Sr₃Al₂O₆ (space group I4/mmm, #139) | HSEsol | computed widest gap near the Fermi level: 3.578 eV | computed gap between filled and empty levels: 3.578 eV; vs expt.: Sr3Al2O6 (Pa-3): band gap = 6.3 eV
Mn3WO6 (space group R-3) | HSE06 (remark: not the ground state) | computed widest gap near the Fermi level: 2.709 eV | computed gap between filled and empty levels: 2.709 eV | largest spin moment on one atom: 4.359 μB; vs expt.: Mn3WO6 (Ni3TeO6-type, R3): ordered moment = 4.2 μB (for Mn, 5 K, neutron powder diffraction)
SiS2 (space group P21/c), In substituting for Si, 6.25% In | r²SCAN | computed widest gap near the Fermi level: 3.282 eV | computed gap between filled and empty levels: 0.043 eV
Ga₂Te₅ (space group I4/m, #87) | DD-RSH-CAM | computed widest gap near the Fermi level: 1.598 eV | computed gap between filled and empty levels: 1.598 eV; vs expt.: Ga2Te5 (I4/m): smallest direct gap = 1.36 eV (film, optical absorption corrected for scattering)
rhombohedral InSe, strontium incorporated on the indium sublattice (site 1 of 2), site fraction 1/14 | HSE06+D3(BJ) | computed widest gap near the Fermi level: 0.492 eV | computed gap between filled and empty levels: 0.000 eV; vs expt.: undoped InSe (rhombohedral, R3m): band gap = 1.32 eV (indirect)
Sc₄In₃N₇ (space group R3, #146), lutetium incorporated on the scandium sublattice (site 1 of 2), dopant: Lu, 25% | DD-RSH-CAM+SOC | computed widest gap near the Fermi level: 3.150 eV | computed gap between filled and empty levels: 3.150 eV
ZnTiF6 (space group R-3) | M06-2X | computed widest gap near the Fermi level: 10.83 eV | computed gap between filled and empty levels: 10.83 eV
Ni₂Mo₃O₈ (space group P6₃mc, #186), hydrogen incorporated on the oxygen sublattice (next to 2 Mo and 2 Ni), site fraction 1/16 | HSE06 (remark: doubtful: the cells may differ in a second way, such as a distortion that only some of them made, so their differences needn't come from the stated change) | computed widest gap near the Fermi level: 0.720 eV | computed gap between filled and empty levels: 0.720 eV | largest spin moment on one atom: 1.722 μB; vs expt.: undoped Ni2Mo3O8 (polar hexagonal A2Mo3O8 (kamiokite type), P63mc): band gap = 1.7 eV (single crystal, optical transmittance)
Rb₂NaTlF₆ (space group Fm-3m, #225), indium incorporated on the thallium sublattice, site fraction 1/4 | GW (G₀W₀@r2SCAN) | computed widest gap near the Fermi level: 7.574 eV | computed gap between filled and empty levels: 7.574 eV
Li₂UMo₂O₁₀ (space group P-1, #2), neutral missing oxygen atom (site 2 of 5), 30-atom supercell | HSE06 | computed widest gap near the Fermi level: 2.642 eV | computed gap between filled and empty levels: 1.931 eV
tetragonal PbTiO₃ (space group P4mm, #99) | optB88-vdW | computed widest gap near the Fermi level: 1.846 eV | computed gap between filled and empty levels: 1.846 eV
MgZn5SSe5 (space group Cm), Li substituting for Zn (site 1 of 5), 1 in 15 | r²SCAN | computed widest gap near the Fermi level: 2.196 eV | computed gap between filled and empty levels: 0.000 eV
YSc₇N₈ (space group Fm-3m, #225), neutral antisite yttrium on the scandium sublattice (site 2 of 2), 32-atom supercell | HISS | computed widest gap near the Fermi level: 1.417 eV | computed gap between filled and empty levels: 1.417 eV
CdZn₅S₄Se₂ (space group Pm, #6) | LDA | computed widest gap near the Fermi level: 1.507 eV | computed gap between filled and empty levels: 1.507 eV
Ba₂TiSe₄ (space group P2₁/m, #11) | HSEsol | computed widest gap near the Fermi level: 2.691 eV | computed gap between filled and empty levels: 2.691 eV
ordered Cd₀.₈₇₅Hg₀.₁₂₅Se₀.₈₇₅Te₀.₁₂₅ (space group Cm, #8), neutral missing selenium atom (site 7 of 7), 32-atom supercell | HSE06 | computed widest gap near the Fermi level: 1.389 eV | computed gap between filled and empty levels: 1.389 eV